Simulation summary

DFT-r2SCAN gives NaRuF₄ in No. 43 a volume per atom of 12.9 Å^3/atom.

DFT-r2SCAN predicts that SrRh₆As₄ in No. 139 has a volume per atom of 17.4 Å^3/atom. Experimentally, SrRh6As4 (P-6m2) has a volume of 15.66 Å³/atom (diffraction).

DFT-PBE gives TiOsP in No. 46 a volume per atom of 14.0 Å^3/atom.

r2SCANh predicts that Na2HgO2 in I4/mmm has a volume per atom of 15.2 Å^3/atom. Measurements on it find a volume of 15.49 Å³/atom (diffraction).

DFT-r2SCAN gives NaLiBa₂H₆ in No. 166 a volume per atom of 14.0 Å^3/atom.

r2SCAN+rVV10 predicts that ThNI in P4/nmm has a volume per atom of 26.1 Å^3/atom.

DFT-r2SCAN gives LaBiAs in P4/nmm a volume per atom of 31.1 Å^3/atom.

DFT-r2SCAN gives Rb₃LaF₆ in No. 163 a volume per atom of 25.1 Å^3/atom.

r2SCAN+U gives AuMoF₈ in No. 119 a volume per atom of 14.7 Å^3/atom.

r2SCAN+D4 gives (C3H3N3)2(I2) in P-1 a volume per atom of 14.9 Å^3/atom.

DFT-r2SCAN gives Fe₃GaO₆ in No. 33 a volume per atom of 10.5 Å^3/atom.

DFT-HSE06 gives RbGd₃O₄F₂ in No. 11 a volume per atom of 16.3 Å^3/atom.